| compound | space group | system | observed | method | volume [Å³/atom] |
|---|---|---|---|---|---|
| cubic Nb₃Sn | - | - | volume 18.49 Å³/atom (diffraction) | MACE-MPA-0 (machine-learned potential) | 19.0 |
| tetragonal CaSnSb₂ | I4̄2d | - | - | PET-OMAD-S (machine-learned potential) | 34.9 |
| LaAg2Sn2 | I4/mmm | - | - | r2SCAN | 24.7 |
| monoclinic Ge₂H₁₂Al₂N₂ | P2₁/c | - | - | r2SCAN+rVV10 | 12.2 |
| cubic NbRhCo₄ | F4̄3m | parallel spins | - | MS-PBEl | 12.2 |
| rhombohedral RaSrSTe | R3m | - | - | PET-MAD-S 1.6+D3(BJ) (machine-learned potential) | 35.9 |
| tetragonal Na₂PbSiSe₄ | I4̄2m | - | - | r2SCAN | 30.8 |
| MnFeSi2 | Fm-3m | - | - | OFR2 | 10.3 |
| cubic SiCl₄ | I4̄3m | - | - | HSE06+D3 | 36.7 |
| orthorhombic LaPdSi₂ | Cmcm | - | - | CHGNet 0.3.0 (machine-learned potential) | 19.8 |
| tetragonal Cs₂TlScCl₆ | P4/mmm | - | - | PBEsol | 32.4 |
| cubic MnFe₇ | Fm3̄m | - | - | SevenNet-l3i5 (machine-learned potential) | 10.8 |
| hexagonal PbTe | P6₃/mmc | - | PbTe (Fm-3m): volume 29.18 Å³/atom (diffraction) | r2SCAN+rVV10 | 34.8 |
| tetragonal MnCu₅Sb | P4/mmm | - | - | SevenNet-l3i5 (machine-learned potential) | 14.6 |
| CrV2WN4 | P-6m2 | +1.5% uniaxial strain along [0001] | - | PBEsol | 8.8 |
| tetragonal NiCu₃Al | I4mm | 5 GPa | - | SG4 | 11.4 |
| monoclinic C₂₄H₁₂ | P2₁/c | 1 GPa | C24H12 (P21/c) at ambient pressure: volume 9.92 Å³/atom (diffraction) | r2SCAN+D3(BJ) | 8.9 |
| monoclinic Ag₂LaSbTe₃S | Pm | - | - | r2SCAN+D3(BJ)+SOC | 28.0 |
| tetragonal TiW₇ | P4/mmm | - | - | SevenNet-l3i5 (machine-learned potential) | 16.2 |
| monoclinic Zr₂Ta₂NbFe | C2/m | - | - | PBEsol | 18.1 |
| hexagonal LiK₂F₆ | P6̄2m | - | - | r2SCAN | 13.8 |
| Ba2Mg4Au2ZnCd | P4mm | - | - | HSE06 | 26.9 |
| Sr2La2NiW2O12 | R-3m | at 5 GPa | - | SevenNet-0 (machine-learned potential) | 12.6 |
| tetragonal Al₂PAs | P4̄m2 | - | - | r2SCAN | 21.6 |
| tetragonal BeMnSe₂ | I4̄2d | - | - | LDA | 18.9 |
| K2NiF4-type Sr₂MoO₄ | - | [001] axis strained uniaxially by +1% | - | CHGNet 0.3.0 (machine-learned potential) | 15.1 |
| trigonal Hg₃ZnS₂Te₂ | P3m1 | +2.4% isotropic strain within the (0001) plane | - | SevenNet-l3i5+D3(BJ) (machine-learned potential) | 29.3 |
| orthorhombic SnHg₃S₄ | Pmm2 | - | - | PBEsol | 27.2 |
| Mg2Zn5O7 | Imm2 | Imm2 order with 29% unlike pairs | - | HSE06 | 12.0 |
| Cs2K2HgSb2 | R-3m | - | - | PET-MAD-S 1.6 (machine-learned potential) | 50.5 |
| rhombohedral SrIn₂SnO₆ | R3̄ | +1% isotropic strain within the (0001) plane | - | HSE06 | 15.8 |
| cubic Zn₆NSbBi₂ | Fm3̄m | - | - | PET-OMat-S (machine-learned potential) | 21.2 |